First-principles data

LiTaO3 (R-3c)
functional: PET-OMat-S+D3(BJ) (machine-learned potential)
volume per atom: 10.7 Å^3/atom
observed: LiTaO3 (R3c): volume = 10.57 Å³/atom (293 K, diffraction)

bismuth telluride, free-standing 2D crystal
functional: PBEsol
ΔEf: -0.18 eV per atom